HSE06 predicts that the (100) surface of Cu2GeSeTe2 (Imm2) (4.2 Å film) has an electron affinity of 3.76 eV.
vdW-DF3-opt1 gives AgYS2(11-20) surface (P3m1) (10.0-Å-thick slab) an electron affinity of 3.15 eV.
PBEsol gives Zn2CdSSe2(100) surface (I-4m2) (8.0-Å-thick slab) an electron affinity of 4.03 eV.
HSE06 gives VZn2AcN4(100) surface (I-42m) (5.3-Å-thick slab) an electron affinity of 3.80 eV.
PBEsol gives a slab model of the (100) surface of ScNaK2F6 (thickness of about 12 Å, with substitution of the outermost F by H) an electron affinity of 1.82 eV.
optB88-vdW gives a freestanding sheet of PtSSe (Cm) (1 ML) (remark: doubtful) an electron affinity of 4.91 eV.
HSE06 predicts that the (11-20) face of barium hexafluorotitanate (BaTiF6) (R-3m) (14.8-Å-thick slab) has an electron affinity of 3.87 eV.
r2SCAN gives Zn3HgSTe3(11-20) surface (P3m1) (6.4-Å-thick slab) an electron affinity of 3.60 eV.
HSEsol gives Zn3MgSSe3(11-20) surface (P3m1) (4.0-Å-thick slab) an electron affinity of 3.02 eV.
r2SCAN gives AuCaSrN(110) surface (Cmcm) (10.8-Å-thick slab) an electron affinity of 2.20 eV.
HSE06 predicts that Ca5SrS6(010) surface (C2/m) (6.0-Å-thick slab) has an electron affinity of 2.35 eV.
WC predicts that the (100) surface of GaB4As5 (Imm2) (6.9 Å film) has an electron affinity of 4.59 eV.
PBEsol gives ULi2Br6(010) surface (C2/m) (11.7-Å-thick slab) (remark: doubtful: the run may have ended in a false, metastable or unconverged electronic or spin state) an electron affinity of 4.78 eV.
HSE06 predicts that Au2Ca2PSb(11-20) surface (P3m1) (8.9-Å-thick slab) has an electron affinity of 2.97 eV.
HISS predicts that Zn3MgSe3Te(11-20) surface (P3m1) (8.2-Å-thick slab) has an electron affinity of 3.21 eV.
LDA gives a freestanding sheet of GaSF (Pnnm) (3 ML) an electron affinity of 5.41 eV.
HSE06 gives a sheet of InSbGeTe4 (remark: doubtful) an electron affinity of 4.29 eV.
r2SCAN+D3(BJ) gives a freestanding sheet of MoWS3Te (Cm) (2 ML) (remark: doubtful) an electron affinity of 5.52 eV.
HISS predicts that Se substituting for Br (next to 3 Pb) in a sheet of CaPb2Br6 (1 in 18) has an electron affinity of 6.06 eV.
HSE06 predicts that the (010) face of lanthanum niobate (LaNbO4) (P2/c) (5.7-Å-thick slab) has an electron affinity of 1.85 eV.
PBEsol gives the (100) face of baryte (barium sulfate) (13.3-Å-thick slab) an electron affinity of 0.67 eV.
r2SCAN+rVV10 gives the (010) surface of Rb2Cu2ZrS4 (C2/m) (5.7 Å film) an electron affinity of 2.37 eV.
r2SCAN+rVV10 predicts that a freestanding sheet of TlCaTeI (R3m) (1 ML) (remark: doubtful) has an electron affinity of 3.49 eV.
HSE06 gives the (001) face of zirconium disulfide (ZrS2) (Fd-3m) (7.7-Å-thick slab) an electron affinity of 4.91 eV.
PBEsol+D3 gives Cd2STe(100) surface (Pmn21) (13.1-Å-thick slab) an electron affinity of 4.31 eV.
r2SCAN gives InZnAsTe(11-20) surface (R3m) (8.6-Å-thick slab) an electron affinity of 3.88 eV.
PBEsol+D3(BJ) gives rock-salt potassium bromide(001) surface (19.7-Å-thick slab) an electron affinity of 0.96 eV. As measured, KBr (Fm-3m) has an electron affinity of 0.9 eV (published photoelectric threshold minus luminescence-excitation gap).
SOGGA gives the (010) face of silver gallium telluride (AgGaTe2) (P21/c) (4.1-Å-thick slab) an electron affinity of 3.58 eV.
r2SCAN+D4 predicts that a freestanding sheet of In4S2Se3Te (Pm) (1 ML) (remark: doubtful) has an electron affinity of 5.56 eV.
LDA predicts that a Cd_Tl center in a sheet of TlCaI3 (1/6 substitution) (remark: doubtful) has an electron affinity of 4.31 eV.
PBEsol predicts that a Te_S center in a sheet of BiInS (1/12 substitution) has an electron affinity of 3.60 eV.
r2SCAN gives the (100) face of nickel tantalate (NiTa2O6) (P42/mnm) (7.1-Å-thick slab) an electron affinity of 5.58 eV.